Calculated properties

We ran DFT (r2SCAN) on Cu3 Li1 Si1 [Cmcm, orthorhombic] and found that its E$_{form}$ is -0.15 eV/atom.

When I1 S1 Sc1 [P3m1, trigonal] is calculated with DFT-PBE, the exfoliation energy per unit area is 1.5 meV/Å².

We ran DFT (r2SCAN) on Co2 Ir1 Pt2 [P4$_{1}$2$_{1}$2, tetragonal] and found that its atomic volume is 13.5 Å³/atom.

We ran DFT (r2SCAN) on Li2 Na2 O4 Pb1 [Cmcm, orthorhombic] and found that its calculated density is 4.65 g/cm³, its energy relative to the most stable decomposition products is 92 meV/atom and its cohesive energy E$_{c}$ is 3.72 eV/atom.

When B2 Gd1 Rh3 [P6/mmm, hexagonal] is calculated with DFT-PBE, the calculated density is 10.10 g/cm³, the energy relative to the most stable decomposition products is -3 meV/atom, the cohesive energy E$_{c}$ is 6.26 eV/atom and the Fermi-level density of states is 0.50 per eV per atom.

When Be1 F4 Na1 Rb1 [P3, trigonal] is calculated with DFT (r2SCAN), the calculated density is 3.26 g/cm³, the energy relative to the most stable decomposition products is 16 meV/atom and the cohesive energy E$_{c}$ is 4.57 eV/atom.

When Cd1 In2 P3 Rb1 [P4$_{2}$/mmc, tetragonal] is calculated with an optimally tuned hybrid (PBE-based, with a spin-orbit correction), the calculated band gap indirectness (E$_{dir}$ − E$_{g}$) from the optimally tuned hybrid is 0.00 eV.

We ran DFT-PBE on hexagonal CrH [P6$_{3}$/mmc, hexagonal] and found that its shear modulus is 160 GPa and its E is 395 GPa.

When Br4 Tl2 Zn1 [Fd$\bar{3}$m, cubic] is calculated with r2SCAN+rVV10, the E$_{form}$ is -0.93 eV/atom.

When Fe2 Ni1 O4 [R3m, rhombohedral] is calculated with r2SCAN+U, the maximum local moment m$_{max}$ is 3.96 μB, the μ$_{0M}$ is 0.79 T and the energy advantage of parallel spin alignment over the best alternative arrangement is -130.8 meV per magnetic atom. Experimentally, Fe2 Ni1 O4 (inverse spinel, Fd-3m) has an ordered moment of 4.73 μB (for Fe, octahedral B site, neutron diffraction). Experimentally, Fe2 Ni1 O4 (spinel, Fd-3m) has a saturation magnetisation of 0.34 T (saturation).

When Cu1 Nb1 S3 [C2/m, monoclinic] is calculated with r2SCAN+rVV10, the atomic volume is 19.5 Å³/atom.

We ran r2SCAN+U on Mn2 Ni1 O6 Re1 [R3, rhombohedral] and found that its maximum local moment m$_{max}$ is 4.08 μB, its μ$_{0M}$ is 0.00 T and its energy advantage of parallel spin alignment over the best alternative arrangement is -15.9 meV per magnetic atom.

When Cu2Mn3O8 [C2/m] is calculated with DFT (r2SCAN), the atomic volume is 10.0 Å³/atom. Measurements on Cu2Mn3O8 (C2/m) find a volume of 10.04 Å³/atom (diffraction).

When Lu2 Ru3 W1 [P$\bar{3}$m1, trigonal] is calculated with DFT-PBE, the atomic volume is 17.1 Å³/atom.

When Au1 F8 Li1 Mg2 [P1, triclinic] is calculated with DFT (r2SCAN), the E$_{form}$ is -2.79 eV/atom.

We ran DFT (r2SCAN) on As2 Be3 [P$\bar{4}$m2, tetragonal] and found that its magnetization M is 0.00 μB/atom.

We ran diffusion Monte Carlo on cohesion (with LDA's fixed nodes, against r2SCAN) on As3 Ca3 Sc1 [R3c, rhombohedral] and found that its DMC correction to the cohesive energy is -0.23 eV/atom.

When Cs2 F6 Mo1 Tl1 [Fm$\bar{3}$m, cubic] is calculated with r2SCAN+U, the magnetization M is 0.30 μB/atom.

We ran DFT (r2SCAN) on KSbTe2 [R-3m] and found that its electronic contribution to the dielectric constant from r2SCAN is 11.75.

We ran r2SCAN+rVV10 on As1 Ba1 Ca1 [I4/mmm, tetragonal] and found that its magnetization M is 0.00 μB/atom.

We ran DFT-PBE on MgZnS2 [P41212] and found that its magnetization M is 0.00 μB/atom.

We ran DFT (r2SCAN) on AgInS2 [Pna21] and found that its atomic volume is 24.7 Å³/atom. In experiments on it, the volume is 24.22 Å³/atom (diffraction).

When Al1 Mg1 P1 Se1 [Pmn2$_{1}$, orthorhombic] is calculated with r2SCANh, the magnetization M is 0.00 μB/atom.

We ran r2SCAN+U on FeScIrO6 [P3] and found that its atomic volume is 11.0 Å³/atom.

When O12 P4 Sr1 Tl2 [I$\bar{4}$, tetragonal] is calculated with DFT (r2SCAN), the calculated density is 4.57 g/cm³, the energy relative to the most stable decomposition products is -12 meV/atom and the cohesive energy E$_{c}$ is 5.17 eV/atom.

We ran r2SCAN+U on Cr1 Fe1 O2 [R$\bar{3}$m, rhombohedral] and found that its E$_{form}$ is -1.68 eV/atom.

We ran the Bethe-Salpeter equation (on r2SCAN's bands) on Cs1 F3 Tl1 [C2/m, monoclinic] (gap: HSE06) and found that its E$_{b}$^BSE (lowest singlet exciton) is 0.995 eV and its exciton singlet–triplet splitting is 508.3 meV.

We ran r2SCAN+rVV10 on Cs2 I6 Ir1 Na1 [Fm$\bar{3}$m, cubic] and found that its E$_{form}$ is -1.04 eV/atom.

We ran r2SCAN+rVV10 on MgHfN2 [R-3m] and found that its magnetization M is 0.00 μB/atom.

When spinel Co$_{3}$O$_{4}$ is calculated with DFT-PBE, the magnetization M is 0.00 μB/atom.

When Na3Fe2O6 [P1] is calculated with DFT (r2SCAN) (remark: the magnetic order is undecided), the maximum local moment m$_{max}$ is 3.03 μB, the μ$_{0M}$ is 0.09 T and the energy advantage of parallel spin alignment over the best alternative arrangement is -68 meV per magnetic atom.

We ran r2SCAN+rVV10 on Cs2 F6 Ti1 [P$\bar{3}$m1, trigonal] and found that its shear modulus is 15 GPa and its E is 38 GPa.